formula	symmetry	case	theory	remark	result	experimental value
VPd11 (0 1 0) surface	Cmmm	17.4 Å thick film	r2SCAN+SOC	-	work function 4.93 eV	-
PtInF6	C2/m	sheet, 2 layers	rVV10	-	cleavage energy 0.31 J/m²	-
LaPt2PdSi2 (11-20) surface	P-3m1	10.5 Å thick film	r2SCAN+SOC	-	work function 4.21 eV	-
AuIn2	Fm-3m	Ge substituting for In, 1 in 16	WC	-	density of states within about 0.4 eV of the Fermi level 0.333 states/eV per atom	-
V6AlSn	Pm-3	neutral Al vacancy, 32-atom cell, from the pure elements	DFT-r2SCAN	-	formation energy 4.27 eV	-
K2NaScF6	I4/m	-	DFT-HSE06	-	calculated smallest direct gap 9.155 eV	-
Ba2SrInO	P4/mmm	Zr substituting for Ba, 1 in 12	AM05	-	density of states within about 0.4 eV of the Fermi level 0.605 states/eV per atom	-
Sc3GaO (10-10) surface	P63/mmc	10.5 Å thick film	DFT-PBEsol	-	calculated band gap 0.00 eV	-
IrCo5Al6 (0 1 0) surface	Cmmm	18.2 Å thick film	PET-OMat-S (machine-learned potential)	-	surface energy 2.10 J/m²	-
SrSbS2I	P21/m	(010) surface, 10.5 Å film	SevenNet-0 (machine-learned potential)	-	surface energy 0.12 J/m²	-
AsP3	-	Te substituting for As in a sheet, 1 in 12	TASK	doubtful	electron affinity 4.07 eV	-
tetragonal PbTiO3	P4mm	-	DFT-r2SCAN	doubtful: it relaxed to a cell whose proportions differ from the given one's by over 8%	volume 13.0 Å³ per atom	volume 12.63 Å³/atom (diffraction)